HfNbS4, neutral Hf vacancy (V_Hf) in a sheet, under +1% of biaxial strain in its plane, 36-atom cell, from the pure elements by SevenNet-l3i5 (machine-learned potential) => E_form 5.39 eV
Bi2InSbTe6, neutral Bi vacancy (V_Bi) (site 2 of 2) in a sheet, 20-atom cell by PBE+D3 (remark: doubtful) => electron work function 5.27 eV
TiZr, film, in (100) orientation,, about 8 Å thick ({11-20} on the underlying hexagonal axes), with V for the outermost Ti by RPBE => electron work function 3.27 eV
AuAg3 (space group Pmmn), (001) surface, 14.9 Å film by PBEsol => mean distance to the closest neighbouring atom 2.828 angstrom, slab thickness d between the centres of the outermost atoms 13.73 angstrom, minimum interatomic distance 2.778 angstrom
K2NaAlAsP (space group Ima2, No. 46) by PBEsol => theoretical electronic band gap 1.16 eV
zinc tin nitride (space group P-6m2, No. 187), neutral antisite Zn on the Sn sublattice (Zn_Sn), 32-atom cell by PBEsol => average outward relaxation of the first-neighbor shell around the defect 0.031 angstrom, greatest distance moved by any host atom 0.145 angstrom
(11-20)-oriented GaAlO3 surface (space group R-3, No. 148), 4.9 Å film by HSE06@PBE => theoretical minimum direct energy gap 3.621 eV; vs experiment: GaAlO3 (alloy, R-3c): band gap 6.45 eV (film, XPS energy-loss onset)
InAlN2 (space group P3m1) by PBE0@PBE => theoretical electronic band gap 2.79 eV; vs experiment: Al0.5In0.5N (alloy, wurtzite, P63mc): optical gap 2.56 eV (film, sputtered on sapphire, degenerate n-type 10^20-10^21 cm-3, Burstein-Moss shifted)